DFT (r2SCAN) gives CrB-type VB a cell parameter a of 3.034 Å, a lattice parameter b of 8.011 Å, a c-axis length of 2.959 Å, a theoretical density of 5.703 g/cm³, a mean NN distance of 2.007 Å and a mean V–neighbor distance (7 nearest neighbors) of 2.251 Å. In experiments on it, a = 3.06, b = 8.048, c = 2.972 Å (on the paper's own axes) and the density is 5.6 g/cm³. DFT (PBEsol) gives Ni4Si (space group I4/m) a cell parameter a of 5.419 Å, a c-axis length of 3.535 Å, a theoretical density of 8.409 g/cm³, a mean NN distance of 2.410 Å and a mean Ni–neighbor distance (12 nearest neighbors) of 2.449 Å. r²SCAN+D3(BJ) gives 3R-MoSe2 a cell parameter a of 3.305 Å, a c-axis length of 19.45 Å, a theoretical density of 6.871 g/cm³, a mean NN distance of 2.526 Å and a mean Mo–neighbor distance (6 nearest neighbors) of 2.527 Å. As measured, it has a = 3.292, c = 19.392 Å (3-layer polytype, powder). As measured, MoSe2 (hexagonal, P63/mmc) has a density of 6.9 g/cm³ (298 K). DFT (r2SCAN) gives Sr2Y2Cu2SeSTe4 (space group Amm2) a cell parameter a of 10.67 Å, a lattice parameter b of 4.257 Å, a c-axis length of 14.37 Å, a theoretical density of 5.609 g/cm³, a mean NN distance of 2.690 Å and a mean Cu–neighbor distance (4 nearest neighbors) of 2.561 Å. HSE06+D3 gives a sheet of GaSe (two layers, turned 180°, Se over a deeper Se) a cell parameter a of 3.772 Å, a mean NN distance of 2.453 Å, a thickness excluding van der Waals radii of 12.93 Å and a center-to-center interlayer distance of 8.188 Å. HSE06+D3 gives a sheet of LuOBr (two layers, turned 180°, Br over O) a cell parameter a of 3.754 Å, a mean NN distance of 2.452 Å, a thickness excluding van der Waals radii of 16.61 Å and a center-to-center interlayer distance of 10.01 Å. hybrid DFT (HSE06) gives RbGaAsH (space group P63mc) a cell parameter a of 4.096 Å, a c-axis length of 12.80 Å, a theoretical density of 4.128 g/cm³, a mean NN distance of 2.128 Å and a mean Ga NN distance of 1.640 Å. DFT (r2SCAN) gives BiCdBaH (space group No. 129) a cell parameter a of 4.748 Å, a c-axis length of 9.408 Å, a theoretical density of 7.199 g/cm³, a mean NN distance of 2.866 Å and a mean Ba–neighbor distance (4 nearest neighbors) of 2.705 Å. HSE06+D3 gives a sheet of Sb2S2Te (two layers, parallel, S over Sb) a cell parameter a of 3.996 Å, a mean NN distance of 2.754 Å, a thickness excluding van der Waals radii of 16.79 Å and a center-to-center interlayer distance of 9.924 Å. hybrid DFT (HSE06) gives BiLaLi2Se4 (space group No. 10) a cell parameter a of 6.967 Å, a lattice parameter b of 4.199 Å, a c-axis length of 7.250 Å, a theoretical density of 5.654 g/cm³, a mean NN distance of 2.880 Å and a β (conventional cell) of 110.2 degrees. DFT (r2SCAN) gives Sn2GaPtBa (space group No. 107) a cell parameter a of 4.792 Å, a c-axis length of 10.99 Å, a theoretical density of 8.415 g/cm³, a mean NN distance of 2.777 Å and a mean Sn–neighbor distance (4 nearest neighbors) of 2.839 Å. DFT (r2SCAN) predicts that Ti2C (space group No. 164) has a cell parameter a of 3.059 Å, a c-axis length of 4.915 Å, a theoretical density of 4.491 g/cm³, a mean NN distance of 2.113 Å and a mean Ti–neighbor distance (3 nearest neighbors) of 2.113 Å.